Simulation summary

Task: estimate the PET-OMat-S (machine-learned potential) result for CuNi2Mo [P4/mmm].
Answer: single-crystal elastic constant C44 125.7 GPa, ν_H 0.315, v_L (polycrystal) 5.589 km s⁻¹, shear sound speed (polycrystalline) 2.908 km s⁻¹ and θ_D from elastic constants 420.5 K

Task: estimate the DFT-PBEsol result for Pt2CoRu5Al8 [I4/mmm].
Answer: D(E) averaged from about 0.4 eV below to about 0.4 eV above E_F 0.518 states/eV per atom

Task: estimate the DFT-PBEsol result for Mn2FeNi2CoAl2 [P-4m2] (on the lattice of Mn2FeIr2CoAl2).
Answer: bulk modulus B_0 135 GPa

Q: What does DFT-PBEsol give for Ba5Mg6 [P-6m2]?
A: The ΔH_f is -0.05 eV/atom.

Task: estimate the DFT-HSE06 result for Co2Cu2Ni [P-1] (P-1 order with 61% unlike pairs).
Answer: magnetic moment per atom 0.94 μ_B/atom

Task: estimate the DFT-HSE06 result for Li3VO4 [P2/c].
Answer: volume 8.4 Å3/atom
Experiment gives Li3VO4 (Pmn21) a volume of 10.65 Å³/atom (diffraction).

Task: estimate the HSEsol+SOC result for CaAg6Ge2 [P4/mmm] (on the lattice of CaAg6Sn2).
Answer: computed energy gap 0.00 eV

Q: What does TPSSh give for Na4TeO5 [I4] (+0.5% isotropic strain within the (110) plane)?
A: The computed energy gap is 2.99 eV.

Task: estimate the DFT-r2SCAN result for InSb [Cmcm].
Answer: longest Sb–X distance (X = first-shell neighbor) 4.051 Å

Task: estimate the PET-MAD-S 1.6 (machine-learned potential) result for GeBi2Se2Te2 [R-3m] (at 2 GPa).
Answer: volume 27.4 Å3/atom

Q: What does DFT-PBEsol give for Al2BiLaO6 [P-3m1]?
A: The ρ_calc is 6.310 g cm⁻³, the avg. NN distance r_NN is 1.962 Å, the lattice parameter along the a axis is 3.615 Å, the unit-cell parameter c is 11.57 Å and the Bi-site bond length averaged over the 6 nearest neighbours is 2.363 Å.

Q: What does r2SCAN+D3(BJ) give for C4H5NO4S [P-1] (+4.5% biaxial strain in the (001) plane)?
A: The computed energy gap is 4.00 eV.